DFT results

formula; symmetry; functional; volume [Å³ per atom]; experiment
Zr3Zn4Se; I4/mcm; r2SCAN; 17.6; -
YTaGa; P4/nmm; r2SCAN; 21.8; -
YMg6Zr; P-6m2; r2SCAN; 23.3; -
Cr2SeSCl2; Pmm2; r2SCAN+rVV10; 20.6; -
NiRhPdAl; F-43m; r2SCAN; 13.1; -
TiNb2Pd8; C2/m; r2SCAN; 15.4; -
Ni6Pt2Ge; C2/m; r2SCAN; 12.0; -
Na3TlAs2; Ibam; r2SCAN+rVV10; 28.2; -
Au2AgIn; Fm-3m; r2SCAN; 18.4; -
KTlMn2Cl6; C2/c; r2SCAN+U+rVV10; 29.1; -
Sr2NiZn7; P-4m2; r2SCAN; 19.4; -
Tl2PuI2Br4; Immm; r2SCAN+rVV10; 37.4; -
KAlP4O12; C2/m; r2SCAN; 14.2; volume 14.05 Å³/atom (296 K, diffraction)
Ba2Sc2O5; Pnma; r2SCAN; 16.3; -
C12H32Br2NiO4S6; P-1; r2SCAN+rVV10; 9.7; -
TlUSe2Cl; P21/m; r2SCAN+rVV10; 31.4; -
CaPdGe2; Cmcm; r2SCAN; 20.2; -
CaYb(CN2)Cl2; Cm; r2SCAN; 18.1; -
In5Bi6; Immm; r2SCAN+rVV10; 29.9; -
ordered CaAuIn0.5Al1.5; Cm; r2SCAN; 20.9; -
Zr2RuGa8; P4/mmm; r2SCAN; 16.9; -
Mn4AuSiC2; P-6m2; r2SCAN; 11.4; -
Ca6N2Te3; I4/mmm; r2SCAN+rVV10; 25.6; -
Rb2SbOF5; I4mm; r2SCAN; 18.9; -